First-principles data

| Crystal | Space group | System | Functional | Average volume per atom [Å³ per atom] | expt. |
|---|---|---|---|---|---|
| KCoSe2 | #166 | - | DFT-HSE06 | 21.2 | - |
| Ag3BiS4 | #121 | - | PET-OMAD-S (machine-learned potential) | 24.0 | - |
| Sr3MgAg2 | #123 | - | DFT-r2SCAN | 31.9 | - |
| beta-TeO3 | - | -3% biaxial strain in the (0001) plane | DFT (LDA) | 10.6 | unstrained TeO3 (R-3c): volume = 11.35 Å³/atom (diffraction) |
| TaNb3C2N2 | P-6m2 | - | DFT-PBEsol | 10.7 | - |
| TaNbAs4 | Cm | +1.5% uniaxial strain along [001] | HISS+SOC | 17.8 | - |
| Cs2SrCdCl6 | Fm-3m | -0.8% biaxial strain in the (110) plane | PBEsol+D3 | 30.7 | - |
| Ba2AgSbO6 | #87 | - | DFT-r2SCAN | 14.6 | - |
| Y3CuSnS7 | #173 | - | PET-MAD-S 1.6+D3(BJ) (machine-learned potential) | 21.0 | - |
| ZrPtAl | #194 | - | MS0 | 17.0 | - |
| TiSe | #194 | - | PBEsol+D3(BJ) | 15.8 | volume = 17.06 Å³/atom (diffraction) |
| Ni2SnSb | #187 | +1.2% biaxial strain in the (0001) plane | vdW-DF3-opt2 | 17.2 | - |